{"formula": "Mg2CdZn2Se5", "sg": "Imm2", "case": "at 300 K", "xc": "r²SCAN+rVV10", "median mean free path of heat carriers [nm]": 100, "median group velocity of heat-carrying phonons [km s⁻¹]": 2.1, "median relaxation time of heat-carrying phonons [ps]": 52}
{"formula": "ThOSe", "sg": "P4/nmm", "case": "holes", "xc": "HSE06+SOC", "thermopower at 300 K for a doping level of 1e+18 cm⁻³ [μV/K]": 374, "thermopower at 300 K for a doping level of 1e+19 cm⁻³ [μV/K]": 189, "thermopower at 300 K for a doping level of 1e+20 cm⁻³ [μV/K]": 78, "thermopower at 300 K for a doping level of 1e+21 cm⁻³ [μV/K]": 27}
{"formula": "Al4SnS7", "sg": "Pmn21", "xc": "DFT (r2SCAN)", "maximum phonon frequency [1/cm]": 556, "zone-center wavenumber νLO of the highest longitudinal mode [1/cm]": 556, "average phonon frequency [1/cm]": 263, "first-moment Debye temperature [K]": 505, "largest gap in the vibrational density of states (VDOS) [1/cm]": 30, "ZPVE [meV per atom]": 49.0}
{"formula": "half-Heusler MnPtSn", "sg": "F-43m", "xc": "DFT (r2SCAN)", "rms vibrational amplitude of manganese along a single axis at T = 0 K [Å]": 0.046, "rms vibrational amplitude of platinum along a single axis at T = 0 K [Å]": 0.032, "rms vibrational amplitude of tin along a single axis at T = 0 K [Å]": 0.036}
{"formula": "Er2Si2O7", "sg": "P21/c", "xc": "DFT (r2SCAN)", "avg. on-site spring constant k of Er [N/m]": 262, "avg. on-site spring constant k of Si [N/m]": 730, "avg. on-site spring constant k of O [N/m]": 308}
{"formula": "BaNi2P4", "sg": "Immm", "xc": "r²SCAN+SOC", "remark": "The undoped crystal's own electrons and holes change the coefficient by 10 μV/K or more up to 10²¹ per cm³ at 300 K, up to 10²¹ at 600 K and up to 10²¹ at 900 K, and the second set's often at heavier doping and lower temperature too. Those values hang on the overlap, and on giving electrons and holes the same relaxation time. r2SCAN can close a real gap. HSE06 gives these bands no gap", "ratio of c-axis electrical conductivity to relaxation time at 300 K without doping [×10¹⁸ per Ω m s]": 210, "ratio of c-axis electrical conductivity to relaxation time at 600 K without doping [×10¹⁸ per Ω m s]": 220, "ratio of c-axis electrical conductivity to relaxation time at 900 K without doping [×10¹⁸ per Ω m s]": 230}
{"formula": "Ba2CoSi2O7", "sg": "C2/c", "xc": "r²SCAN+U", "root-mean-square displacement of barium atoms along a at 298 K [Å]": 0.090, "u_rms(Ba) along b at 298 K [Å]": 0.086, "rms thermal displacement of Ba atoms parallel to c at 298 K [Å]": 0.089, "root-mean-square displacement of cobalt atoms along a at 298 K [Å]": 0.083, "u_rms(Co) along b at 298 K [Å]": 0.092, "rms thermal displacement of Co atoms parallel to c at 298 K [Å]": 0.079}
{"formula": "LiNdSn", "sg": "P63mc", "xc": "DFT (r2SCAN)", "rms thermal displacement of Li atoms parallel to c at 298 K [Å]": 0.214, "square root of the mean-square displacement (MSD) of Li along an axis normal to c at 298 K [Å]": 0.109, "rms thermal displacement of Nd atoms parallel to c at 298 K [Å]": 0.084, "square root of the mean-square displacement (MSD) of Nd along an axis normal to c at 298 K [Å]": 0.099, "rms thermal displacement of Sn atoms parallel to c at 298 K [Å]": 0.104, "square root of the mean-square displacement (MSD) of Sn along an axis normal to c at 298 K [Å]": 0.084}
{"formula": "Ba5TeS4", "sg": "C2/m", "xc": "r²SCAN+SOC", "intrinsic thermopower at 900 K [μV/K]": -711}
{"formula": "NbAs", "sg": "I41md", "xc": "DFT (r2SCAN)", "avg. on-site spring constant k of Nb [N/m]": 240, "avg. on-site spring constant k of As [N/m]": 206}
{"formula": "LaAcO2Te", "sg": "I4mm", "case": "at 300 K", "xc": "DFT (r2SCAN)", "cubic-to-harmonic force ratio in percent at classical thermal displacements": 15, "four-phonon percentage of the total scattering rate of heat-carrying phonons": 11, "percentage of κ_lat carried by phonon coherences": 2}
{"formula": "Bi2Se3", "sg": "P21/m", "xc": "r²SCAN+rVV10", "remark": "without LO-TO splitting", "top zone-centre optical mode [1/cm]": 181, "experiment": "Bi2Se3 (rhombohedral alpha, R-3m): highest zone-centre phonon 172 cm⁻¹ (single crystal, Raman spectroscopy)"}
{"formula": "Nb2FePdSn2", "sg": "I-42d", "xc": "DFT (r2SCAN)", "powder SHG coefficient [pm/V]": 192, "maximum SHG coefficient d for parallel pump and harmonic polarizations [pm/V]": 263, "Miller's delta [pm/V]": 0.015}
{"formula": "AsPS3", "sg": "Ima2", "xc": "r²SCAN+rVV10 and r²SCAN", "dominant Raman mode frequency [1/cm]": 483, "area % of the strongest Raman peak": 18, "scattering efficiency of the most intense Raman band [×10⁻⁹ per cm per sr]": 1400, "Raman scattering efficiency integrated over the whole spectrum [×10⁻⁹ per cm per sr]": 7600, "average electronic permittivity εel": 4.92}
{"formula": "marcasite-type OsTe2", "case": "at 300 K", "xc": "DFT (r2SCAN)", "median mean free path of heat carriers [nm]": 85, "median group velocity of heat-carrying phonons [km s⁻¹]": 2.4, "median relaxation time of heat-carrying phonons [ps]": 37}
{"formula": "BaGe4O9", "sg": "P321", "case": "at 300 K", "xc": "DFT (r2SCAN)", "κ-weighted median phonon group velocity for transport along the most conductive direction [km s⁻¹]": 1.8, "κ-weighted median phonon lifetime for transport along the most conductive direction [ps]": 7.4}